Simulation summary

Q: What does rigid-ion Morse (force field) give for ilmenite-type MgGeO3 in R-3 (+3% biaxial strain in the (10-10) plane) (remark: without LO-TO splitting)?
A: The highest Γ-point phonon frequency is 831 cm^-1.
As measured, unstrained MgGeO3 (R-3) has a highest zone-centre phonon of 722 cm⁻¹ (powder, Raman and infrared spectroscopy).